According to optB86b-vdW, P incorporated on the S sublattice (P_S) (3-fold site) in a sheet of V2Pd3S8 (doped with 12.5% phosphorus) (remark: doubtful: the cells may differ in a second way, such as a distortion that only some of them made, so their differences needn't come from the stated change) has a theoretical widest band gap in the vicinity of the Fermi level of 1.239 eV and a theoretical ε(lowest unoccupied) − ε(highest occupied) of 0.000 eV.
At the DFT (PBEsol) level, the ScCa2O3(001) surface (Immm) (slab thickness = 14.8 Å) shows a near-Fermi-level density of states (DOS, window half-width ≈ 0.2 eV) of 0.293 states/eV per atom.
At the r2SCAN+rVV10 level, a neutral O interstitial in Nb10Sn7 (P-31m) (34-atom cell, Sn-rich) shows a defect formation energy of -2.39 eV.
At the DFT (PBEsol) level, B incorporated on the C sublattice (B_C) (site 2 of 4) in MoNb4Ta2C7 (R-3m) (doped with 14.3% boron) shows a near-Fermi-level density of states (DOS, window half-width ≈ 0.4 eV) of 0.386 states/eV per atom.
According to GAM, a neutral Pt-on-Te antisite in a sheet of PtPd2Te3Se3 (36-atom cell, from the pure elements) (remark: doubtful: it includes the strain energy of another functional's geometry) has a defect formation energy of 1.15 eV.
According to DFT (PBEsol), Al substituting for Si (next to 1 C) in Si6CGe5 (C222) (1 in 12) (remark: doubtful) has a substitution energy E_sub of 0.03 eV.
At the HSE06 hybrid DFT level, PdAuO2 (P63/mmc) shows a near-Fermi-level density of states (DOS, window half-width ≈ 0.4 eV) of 0.429 states/eV per atom.
According to r2SCAN+SOC, BiCuSr (R3m) has a theoretical electronic band gap of 0.00 eV.
According to r2SCAN+rVV10, Ir incorporated on the Co sublattice (Ir_Co) in full-Heusler AlFeCo2 (site fraction 1/16) has a substitution energy E_sub of -0.52 eV.
At the r2SCAN meta-GGA level, Pd6CoMg (P4/mmm) shows a near-Fermi-level density of states (DOS, window half-width ≈ 0.4 eV) of 0.854 states/eV per atom, a spin polarization P close to the Fermi level of -27.13 % and a maximum local spin moment of 2.235 μB.
At the r2SCAN meta-GGA level, the ZnMoZrHf(110) surface (P4mm) (slab thickness = 7.1 Å) shows a workfunction of 4.31 eV.
At the r2SCAN meta-GGA level, MnRh6Cd3In2 (Cmmm) shows a near-Fermi-level density of states (DOS, window half-width ≈ 0.4 eV) of 0.554 states/eV per atom, a spin polarization P close to the Fermi level of 12.02 %, a maximum local spin moment of 4.108 μB and a formation energy referenced to the Cmmm phases of MnRh6In5 and MnRh6Cd5 of -20.86 meV atom⁻¹.
At the r2SCAN+rVV10 level, Te incorporated on the Br sublattice (Te_Br) (next to 5 Cs and 1 Rb) in ordered Cs0.75Rb0.25Br (Cmmm) (site fraction 1/16) shows a net spin magnetic moment per cell of 1 μB and a maximum local spin moment of 0.790 μB.
According to optPBE-vdW, Ba4Ag8SnBiAs6 (I-42m) (remark: doubtful: it includes the strain energy of another functional's geometry) has a formation energy referenced to the P-4m2 phases of Ba2Ag4BiAs3 and Ba2Ag4SnAs3 of 2.110 meV atom⁻¹.
According to HISS, Sc3Mo4 (I4/mmm) has a near-Fermi-level density of states (DOS, window half-width ≈ 0.2 eV) of 0.573 states/eV per atom.
According to r2SCAN meta-GGA, ZrTe2 (C2/m) has a formation energy per atom of -0.96 eV/atom. When ZrTe2 (P-3m1) is measured, the formation enthalpy is -294.1 kJ/mol, or -1.016 eV/atom (powder, 298.15 K, fluorine combustion calorimetry).
At the r2SCAN+SOC level, the InSrBa(110) surface (F-43m) (slab thickness = 5.8 Å) (remark: doubtful: it includes the strain energy of another functional's geometry) shows a surface energy σ of 0.43 J/m2.
According to r2SCAN meta-GGA, the CuKCl2(11-20) surface (R-3m) (slab thickness = 9.7 Å) has an E_vac − E_VBM of 5.30 eV.
According to BLYP, Ca4In3 (R-3) has a near-Fermi-level density of states (DOS, window half-width ≈ 0.4 eV) of 0.553 states/eV per atom.
At the r2SCAN+D3(BJ) level, a neutral Pd vacancy in Sr3Pd6Bi2Sb (P-3m1) (36-atom cell) shows a near-Fermi-level density of states (DOS, window half-width ≈ 0.4 eV) of 0.328 states/eV per atom.
At the r2SCAN meta-GGA level, the PdRh8(110) surface (I4/mmm) (slab thickness = 11.4 Å) shows a surface energy σ of 2.70 J/m2.
According to vdW-DF2, a neutral native Si interstitial (Si_i) in Mg2SiO4 (I-42d) (relative to the pure elements, supercell of 56 atoms) (remark: doubtful: it includes the strain energy of another functional's geometry) has a defect formation energy of 6.85 eV.
According to r2SCAN meta-GGA, Ga3Cu3Ti2Hf (Amm2) has a formation energy per atom of -0.36 eV/atom.
According to MVS, the (100) surface of Ta4Co5 (I4/mmm) (16.0 Å film) has a near-Fermi-level density of states (DOS, window half-width ≈ 0.2 eV) of 0.822 states/eV per atom.
At the r2SCAN meta-GGA level, Ga3Co4Hf2 (C2/m) shows a formation energy per atom of -0.37 eV/atom.
At the r2SCAN+rVV10 level, a neutral O vacancy (V_O) (site 2 of 2) in perovskite CrScO3 (40-atom simulation cell) (remark: not the ground state) shows a net spin magnetic moment per cell of 24 μB and a maximum local spin moment of 2.579 μB.
According to r2SCAN meta-GGA, a neutral native As interstitial (As_i) in ordered AlP0.5As0.5 (P3m1) (relative to the pure elements, supercell of 64 atoms) has a defect formation energy of 3.79 eV.
According to HSE06 hybrid DFT, neutral Nb on the Ru site (Nb_Ru) in IrRuMnNb (F-43m) (32-atom simulation cell) has a near-Fermi-level density of states (DOS, window half-width ≈ 0.4 eV) of 0.171 states/eV per atom, a spin polarization P close to the Fermi level of 35.05 %, a net spin magnetic moment per cell of 36.26 μB and a maximum local spin moment of 4.279 μB.
At the HSE06 hybrid DFT level, the (10-10) surface of MnSe (P63mc) (14.3 Å film) (remark: not the ground state) shows a net spin moment of 2.50 μB/atom.
According to r2SCAN meta-GGA, Cd incorporated on the In sublattice (Cd_In) in InCu2Ba (R-3m) (site fraction 1/8) has a near-Fermi-level density of states (DOS, window half-width ≈ 0.4 eV) of 0.512 states/eV per atom.
According to MN15-L, Al3GaP3Sb (R3m) has a theoretical widest band gap in the vicinity of the Fermi level of 0.996 eV and a theoretical ε(lowest unoccupied) − ε(highest occupied) of 0.996 eV.
According to rev-vdW-DF2, Cu incorporated on the Nb sublattice (Cu_Nb) in Nb3Te4 (P63/m) (site fraction 1/12) has a near-Fermi-level density of states (DOS, window half-width ≈ 0.4 eV) of 0.455 states/eV per atom.